Zn3Al5 [R-3m] by MACE-MPA-0 (machine-learned potential) -> bulk elastic modulus 71 GPa
theta-manganese mononitride by optPBE-vdW -> N(E) within ~0.4 eV of EF 0.497 states/eV per atom, maximum local spin moment 3.091 Bohr magnetons; vs expt.: MnN (theta-MnN, tetragonally distorted NaCl type, I4/mmm): ordered moment = 3.3 μB (for Mn, 300 K, neutron powder diffraction)
ZnGa2ZrN4 [I-4] by HSE06 -> mass density 5.851 g/cm^3, avg. NN distance rNN 1.983 angstrom, lattice parameter along the a axis 4.686 angstrom, cell length c 9.103 angstrom, average of the 4 shortest interatomic distances from the Ga site 1.956 angstrom
RuCuAl2 [Fm-3m] by r2SCAN -> formation energy from the elements -0.49 eV atom⁻¹